Computed values

Q: What does r2SCAN+U give for LiCuO (I4/mmm)?
A: The atomic volume is 11.3 Å³ per atom.
In the lab, LiCuO (I4/mmm) shows a volume of 11.50 Å³/atom (diffraction).

Task: estimate the r2SCAN result for SrNi2Ge (P63/mmc).
Answer: atomic volume 19.0 Å³ per atom

Task: estimate the PBEsol with the coupling to phonons result for Ba3Sn2N2 (#11).
Answer: linear specific heat coefficient 6.09 mJ/(mol K²)

Task: estimate the r2SCAN result for Ba(BF4)2 (C2/m).
Answer: incompressibility 43 GPa